Computed values

Within rev-vdW-DF2, SbMnSe₃ [C2/m] is found to have a magnetization M of 0.00 μ_B/atom.

Within DFT-LDA, TiSiC₂ [P3m1] (-2% (0001) biaxial strain) is found to have an energy relative to the unstrained structure of 8.866 meV/atom and a mean in-plane stress σ_∥ (positive = tensile) of -6.248 GPa.

Within rev-vdW-DF2, VGe₂Bi [R3m] is found to have a magnetization M of 0.36 μ_B/atom.

Within PET-OMAD-S (machine-learned potential), RhTe [Fm3̄m] is found to have a mean atomic volume of 20.0 A^3/atom. Measurements on RhTe (P63/mmc) find a volume of 19.51 Å³/atom (diffraction).

InGaPSb [Pmm2] (-1% (001) biaxial strain) was studied in PBE+D3(BJ), where its calculated band-gap energy equals 0.00 eV.

Within DFT (PBE), CuTiSn [P6₃mc] is found to have a formation energy of -0.23 eV atom⁻¹.

Within MACE-MPA-0 (machine-learned potential), Ni₆MoSi₆ [P6/mmm] (-1.2% (0001) biaxial strain) is found to have a mean atomic volume of 11.5 A^3/atom.

Zn₄Te₃Se [Pm3̄m] was studied in DFT (PBE), where its electronic DOS in a window of about ±0.2 eV centered on the Fermi energy equals 0.470 states/eV per atom.

BaAl₂HfO₆ [P4/mmm] (under an applied pressure of 2.5 GPa) was studied in HSE06@PBE, where its calculated minimum direct band gap equals 4.363 eV.

Within r2SCAN meta-GGA, LiCo₃Pt₄O₁₂ [Im3̄] is found to have a magnetization M of 0.13 μ_B/atom.

Within DFT-LDA, GeBi₂Sb₂Te₇ [P3̄m1] (-2.4% (0001) biaxial strain) is found to have a mean atomic volume of 29.9 A^3/atom.

Ca₃AsI₃ perovskite was studied in WC, where its directional harmonic mean hole mass ⟨1/m_h*⟩⁻¹ equals 0.314 mₑ.

MnCoNi₆ [P4/mmm] was studied in SevenNet-l3i5 (machine-learned potential), where its G_Hill equals 86.42 GPa, its modulus of elasticity (Hill average) equals 223.7 GPa, its elastic stiffness coefficient c11 equals 249.4 GPa, its elastic stiffness coefficient c12 equals 146.1 GPa, its elastic stiffness coefficient c13 equals 147.4 GPa and its elastic stiffness coefficient c33 equals 247.7 GPa.

Within DFT (PBE), Ta₃NbC₃Si [Immm] is found to have an electronic DOS in a window of about ±0.2 eV centered on the Fermi energy of 0.449 states/eV per atom.

LiAsI₄ [C2/m] was studied in r2SCAN+D3(BJ), where its formation energy equals -0.82 eV atom⁻¹.

A two-dimensional crystal of CaCdCl₄ was studied in DFT (PBE), where its wavenumber of the lowest-lying optical phonon at the Brillouin zone centre (negative if imaginary) equals 53.84 cm-1.

Within PW91, MnNiO₂ [Fd3̄m] (remark: not the ground state; doubtful: it includes the strain energy of another functional's geometry) is found to have a formation energy of -0.91 eV atom⁻¹.

Within AM05, GeSiN₂O [Cm] ((001) biaxial strain, ε_∥ = -3.6%, ε_⊥ = 0) is found to have an energy relative to the unstrained structure of 32.77 meV/atom and a mean in-plane stress σ_∥ (positive = tensile) of -11.47 GPa.

Cs6NiCdO2 [P-6m2] was studied in DFT (PBE), where its mean atomic volume equals 44.6 A^3/atom.

Within PBE+D3(BJ), InGaBiBr [P6₃mc] is found to have a mean atomic volume of 33.2 A^3/atom.

Ti₄Si₃Ge [P2/m] was studied in SevenNet-l3i5 (machine-learned potential) (remark: doubtful), where its wavenumber of the lowest-lying optical phonon at the Brillouin zone centre (negative if imaginary) equals 65.53 cm-1.

TiRuO₄ [P2₁/c] was studied in DFT-LDA, where its magnetization M equals 0.00 μ_B/atom.

Mg₄GeSiO₈ [P3m1] (-0.8% strain applied along the [0001] axis) was studied in DFT (PBEsol), where its average electron effective mass equals 0.41 mₑ.

GeZrSi₂O₈ [I4̄m2] (at the lattice parameters of NbZrSi₂O₈) was studied in DFT (PBE), where its calculated minimum direct band gap equals 1.040 eV.